Simulation summary

ordered Mg$_{0.6}$Zn$_{0.4}$Se (I$\bar{4}$m2, No. 119); vdW-DF-cx; formation energy from the elements: -1.00 eV atom⁻¹
WNi$_{2}$ (Immm, No. 71); PET-OMat-S (machine-learned potential); arithmetic mean of the Voigt and Reuss shear moduli: 102.6 GPa; polycrystalline Young's modulus (Hill): 269.8 GPa; Hill-averaged Poisson ratio: 0.314; polycrystalline longitudinal elastic wave velocity v$_{l}$: 5.308 km s⁻¹; aggregate shear-wave velocity V$_{S}$: 2.762 km s⁻¹; θ$_{D}$^el: 397.6 K
PrPt$_{5}$ (P6/mmm, No. 191); r2SCAN-L; density of states N(E) averaged over approximately E$_{F}$ ± 0.2 eV: 1.521 states/eV per atom; DOS spin polarization near E$_{F}$: 57.73 %; max. atomic spin moment m$_{s}$: 2.009 μ_B
V$_{6}$N$_{2}$O (P$\bar{3}$1m, No. 162); rMS-RPBEl; formation energy from the elements: -0.88 eV atom⁻¹
ordered In$_{0.2}$Ga$_{0.2}$Al$_{0.6}$P (Imm2, No. 44), under biaxial strain of -0.5% in the (001) plane; DFT-PBEsol; elastic strain energy: 0.403 meV per atom; mean biaxial stress (tension positive): -0.609 GPa
SrRh$_{2}$B$_{2}$N (I4/mmm, No. 139), at 2.5 gigapascals; hybrid DFT (HSE06) (remark: without LO-TO splitting); highest optical phonon frequency at Γ: 1203 cm-1
ordered In$_{0.5}$Ga$_{0.5}$As (Cm, No. 8), cell parameters taken from InGaSb$_{2}$; MACE-MPA-0 (machine-learned potential); lowest optical phonon frequency at Γ (imaginary shown as negative): 57.70 cm-1
Cs$_{2}$CdZrO$_{4}$ (I$\bar{4}$, No. 82); DFT (LDA) (remark: doubtful); directionally averaged hole effective mass (harmonic mean): 2.771 mₑ
AuAgCl$_{6}$ (P312, No. 149), [0001]–[1$\bar{1}$00] shear strain: +3.38%; DFT (r2SCAN); lowest optical phonon frequency at Γ (imaginary shown as negative): 46.75 cm-1
InBr$_{2}$I (C2/m, No. 12); DFT (LDA); calculated direct band gap: 1.117 eV
MgYCuP$_{2}$ (P3m1, No. 156); DFT (r2SCAN); directionally averaged hole effective mass (harmonic mean): 0.276 mₑ
Cd$_{2}$HgS$_{2}$Se (Imm2, No. 44); SCAN+rVV10; m$_{e}$*: 0.07 mₑ
HfPdZn$_{2}$ (F$\bar{4}$3m, No. 216); DFT-PBEsol; density of states N(E) averaged over approximately E$_{F}$ ± 0.2 eV: 0.402 states/eV per atom; average electron speed at the Fermi level: 4.771 10⁵ m/s; arithmetic mean of the Voigt and Reuss shear moduli: 26.64 GPa; polycrystalline Young's modulus (Hill): 75.27 GPa; C$_{11}$: 152.5 GPa; C$_{12}$: 139.0 GPa
Ca$_{2}$SbF (Pmmn, No. 59); DFT (r2SCAN); directionally averaged hole effective mass (harmonic mean): 0.333 mₑ
Sr$_{4}$RuN$_{4}$ (C2/c, No. 15); DFT (LDA) (remark: doubtful: it includes the strain energy of another functional's geometry); formation energy from the elements: -0.73 eV atom⁻¹
InGa2B2As5 (R3m); PET-MAD-S 1.6 (machine-learned potential) (remark: without LO-TO splitting); highest optical phonon frequency at Γ: 629 cm-1
RbSnGaF6 (P1), on the lattice of RbSnAlF6; DFT-PBEsol (remark: doubtful); average distance from each atom to its closest neighbor: 2.030 angstrom; average of the 6 shortest interatomic distances from the Ga site: 1.901 angstrom
TaIrCoNi (I$\bar{4}$m2, No. 119); hybrid DFT (HSE06); mean atomic volume: 13.5 Å3/atom
AuPt$_{2}$Zn (I$\bar{4}$m2, No. 119); DFT-PBEsol; C$_{13}$: 192.2 GPa; C$_{33}$: 254.2 GPa; C$_{44}$: 68.16 GPa; Hill-averaged Poisson ratio: 0.405; polycrystalline longitudinal elastic wave velocity v$_{l}$: 3.872 km s⁻¹; aggregate shear-wave velocity V$_{S}$: 1.550 km s⁻¹
ordered In$_{0.25}$Al$_{0.75}$Sb$_{0.25}$As$_{0.75}$ (P3m1, No. 156), under biaxial strain of +3% in the (10$\bar{1}$0) plane; N12 (remark: doubtful: the gap is so narrow that the bands may be crossed or inverted); calculated energy gap: 0.05 eV
Ti2CrMn2Fe (C2/m); DFT (r2SCAN) (remark: doubtful); D$_{calc}$: 6.426 g/cm3; average distance from each atom to its closest neighbor: 2.513 angstrom; unit-cell edge length a: 8.151 angstrom; length of lattice vector b: 5.004 angstrom; length of lattice vector c: 4.758 angstrom; conventional unit cell angle β: 123.4 °
Pd$_{3}$HfSe$_{5}$ (R3, No. 146); DFT-PBEsol; D$_{calc}$: 8.696 g/cm3; average distance from each atom to its closest neighbor: 2.503 angstrom; unit-cell edge length a: 6.580 angstrom; length of lattice vector c: 13.63 angstrom; average of the 3 shortest interatomic distances from the Hf site: 2.606 angstrom
chalcopyrite AgGaSe$_{2}$, under uniaxial strain of +2.4% in the [110] direction; DD-r2SCANH; calculated direct band gap: 1.564 eV; vs observed: unstrained AgGaSe2 (I-42d): band gap 1.81 eV (298 K, direct)
ordered In$_{0.25}$Ga$_{0.75}$N (R3m, No. 160); evGW@r2SCAN; calculated direct band gap: 1.837 eV; vs observed: In0.25Ga0.75N (alloy, wurtzite, P63mc): band gap 2.71 eV (film, spectroscopic ellipsometry)
AuIrSe$_{2}$ (R$\bar{3}$m, No. 166); DFT (LDA); m$_{e}$*: 0.25 mₑ
Ag$_{3}$Sn (I4/mmm, No. 139); DFT (r2SCAN); density of states N(E) averaged over approximately E$_{F}$ ± 0.2 eV: 0.277 states/eV per atom; average electron speed at the Fermi level: 9.584 10⁵ m/s; Drude ħω_p (rms average over x, y and z): 7.054 eV; ħω_p,ab: 7.243 eV; bare c-axis plasma frequency ω$_{p}$,c: 6.661 eV; direction-averaged ρλ: 11.17 10⁻¹⁶ Ω m²
ordered Sc$_{0.5}$Ga$_{0.25}$Al$_{0.25}$N (P4/mmm, No. 123), at 4.5 gigapascals; hybrid DFT (HSE06); calculated direct band gap: 1.909 eV
monoclinic NiWO$_{4}$, under biaxial strain of -3% in the (100) plane; hybrid DFT (HSE06) (remark: not the ground state); mean atomic volume: 10.4 Å3/atom; vs observed: unstrained NiWO4 (P2/c): volume 10.65 Å³/atom (diffraction)
CaHe$_{2}$TiF$_{6}$ (Fm$\bar{3}$m, No. 225); hybrid DFT (HSE06); calculated direct band gap: 7.126 eV
hexagonal ZnSe; DD-RSH-CAM; calculated energy gap: 3.01 eV; vs observed: band gap 2.8 eV (wurtzite, 300 K, direct)
YZr$_{2}$N$_{3}$ (P$\bar{3}$m1, No. 164); DFT (r2SCAN); density of states N(E) averaged over approximately E$_{F}$ ± 0.2 eV: 0.261 states/eV per atom; Drude ħω_p (rms average over x, y and z): 6.133 eV; ħω_p,ab: 6.433 eV; bare c-axis plasma frequency ω$_{p}$,c: 5.485 eV; direction-averaged ρλ: 11.23 10⁻¹⁶ Ω m²; basal-plane ρλ: 10.14 10⁻¹⁶ Ω m²
SrCaRh3Mg (R3m); DFT (r2SCAN); highest zone-center phonon frequency of the computed cell: 317.4 cm-1; ΔH$_{mix}$ relative to Ca$_{2}$Rh$_{3}$Mg (R$\bar{3}$m) and Sr$_{2}$Rh$_{3}$Mg (R$\bar{3}$m): 9.000 meV per atom